First-principles data

Calculations on tetragonal ScMn<sub>2</sub>Al<sub>5</sub> (space group I4/mmm) with r²SCAN yield an atomic volume of 15.4 Å³/atom. With r²SCAN, we obtain for tetragonal Fe<sub>5</sub>Pd<sub>7</sub> (space group P4/mmm) an atomic volume of 13.9 Å³/atom. With r²SCAN, we obtain for hexagonal Ti<sub>3</sub>Co<sub>2</sub>Ga<sub>3</sub> (space group P-62m) an atomic volume of 14.3 Å³/atom. Calculations on Tl2HgSnTe4 (space group I-42m, No. 121) with HSE yield an atomic volume of 33.9 Å³/atom. Experimentally, it has a volume of 31.54 Å³/atom (175 K, diffraction). With r²SCAN, we obtain for cubic NaBaAlH<sub>6</sub> (space group F-43m) an atomic volume of 12.6 Å³/atom. Calculations on tetragonal WSi (space group P4/nmm) with r²SCAN yield an atomic volume of 14.0 Å³/atom. Calculations on Fe5Ni2 (space group C2/m) with r²SCAN yield an atomic volume of 11.5 Å³/atom. Calculations on cubic Cu<sub>6</sub>InO<sub>8</sub> (space group Fm-3m) with r²SCAN yield an atomic volume of 12.7 Å³/atom. With r²SCAN, we obtain for tetragonal BaAg<sub>2</sub>SiS<sub>4</sub> (space group I-42m) an atomic volume of 23.1 Å³/atom. Calculations on Fe(C4H8O2)Cl2·2H2O (space group P21/c) with r2SCAN+rVV10 yield an atomic volume of 9.5 Å³/atom. Experiment gives it a volume of 10.00 Å³/atom (100 K, diffraction). With r²SCAN, we obtain for LaVO3 (space group Pnma) an atomic volume of 12.0 Å³/atom. Experiment gives LaVO3 (Pnma) a volume of 12.08 Å³/atom (diffraction). With r²SCAN, we obtain for tetragonal Mn<sub>11</sub>Pd<sub>21</sub> (space group P4/mmm) an atomic volume of 14.8 Å³/atom. With r²SCAN, we obtain for orthorhombic V<sub>6</sub>Mo<sub>5</sub>Rh (space group Immm) an atomic volume of 14.1 Å³/atom. With r²SCAN, we obtain for cubic HfWTc<sub>2</sub> (space group Fm-3m) an atomic volume of 16.0 Å³/atom. With r²SCAN, we obtain for carlfriesite (CaTe<sub>3</sub>O<sub>8</sub>) an atomic volume of 13.5 Å³/atom. In experiments on it, the volume is 13.37 Å³/atom (diffraction). With r²SCAN, we obtain for monoclinic CaCr<sub>2</sub>Se<sub>4</sub> (space group P2/m) an atomic volume of 22.9 Å³/atom. With r2SCAN+U, we obtain for orthorhombic Ca<sub>3</sub>Mn<sub>2</sub>O<sub>7</sub> (space group Cmc2<sub>1</sub>) an atomic volume of 11.1 Å³/atom. As measured, it has a volume of 11.10 Å³/atom (298 K, diffraction). Calculations on tetragonal Fe<sub>15</sub>GaGe<sub>4</sub> (space group P4/mmm) with r²SCAN yield an atomic volume of 12.2 Å³/atom. With r²SCAN, we obtain for MoRu4Ga3 (space group Im-3m) an atomic volume of 13.8 Å³/atom. Calculations on hexagonal CaB<sub>2</sub>C<sub>6</sub> (space group P6/mmm) with HSE yield an atomic volume of 11.5 Å³/atom. Calculations on orthorhombic Dy<sub>3</sub>AsS<sub>2</sub> (space group Immm) with r²SCAN yield an atomic volume of 22.1 Å³/atom. Calculations on hexagonal Rb<sub>2</sub>S<sub>2</sub> (rubidium disulfide) (space group P-62m) with r²SCAN yield an atomic volume of 34.9 Å³/atom. Experiment gives Rb2S2 (R-3m) a volume of 39.38 Å³/atom (diffraction). With r2SCAN+rVV10, we obtain for orthorhombic AgBiSCl<sub>2</sub> (space group Cmcm) an atomic volume of 23.7 Å³/atom. Experimentally, AgBiSCl2 (Cmcm) has a volume of 24.02 Å³/atom (diffraction). Calculations on rhombohedral La<sub>4</sub>Ni<sub>3</sub>Pb<sub>4</sub> (space group R3) with r²SCAN yield an atomic volume of 26.5 Å³/atom. Calculations on tetragonal Nb<sub>4</sub>FeP (space group I422) with r²SCAN yield an atomic volume of 15.8 Å³/atom. With r2SCAN+rVV10, we obtain for monoclinic K<sub>4</sub>P<sub>2</sub>O<sub>6</sub>·4H<sub>2</sub>O (space group Cc) an atomic volume of 11.8 Å³/atom. When K4P2O6·4H2O (Cc) is measured, the volume is 12.09 Å³/atom (100 K, diffraction). Calculations on Ni2V2O7 (space group P21/c) with r2SCAN+U yield an atomic volume of 11.4 Å³/atom. As measured, Ni2V2O7 (P21/c) has a volume of 11.33 Å³/atom (diffraction). Calculations on Ti2SnO6 (space group Pbcn) with r2SCAN+U+rVV10 yield an atomic volume of 10.7 Å³/atom. Calculations on Hf5TaOs4 (space group P4/mmm) with r²SCAN yield an atomic volume of 17.6 Å³/atom. With r2SCAN+rVV10, we obtain for trigonal Cd<sub>3</sub>Te<sub>2</sub>Se (space group P3m1) an atomic volume of 32.5 Å³/atom. Calculations on orthorhombic Cr<sub>2</sub>Rh<sub>3</sub> (space group Cmcm) with r²SCAN yield an atomic volume of 13.5 Å³/atom. Calculations on thortveitite-type scandium pyrogermanate with r²SCAN yield an atomic volume of 12.5 Å³/atom.